MoCo3 (Pm-3m) by DFT (LDA) → formation energy -0.10 eV per atom [observed: MoCo3 (P63/mmc): formation enthalpy -21.2 kJ/mol (298 K, solid-electrolyte emf data)]
PbGe₄C (P3m1, #156) by DFT-HSE06 → volume 20.4 Å³ per atom
BaSr₃Mg₂As₄ (Cm, #8) by WC → calculated band gap 0.92 eV
Li₂Mg (Cmcm, #63) by DFT-r2SCAN → lowest optical phonon at the zone centre (negative if imaginary) 59.18 cm⁻¹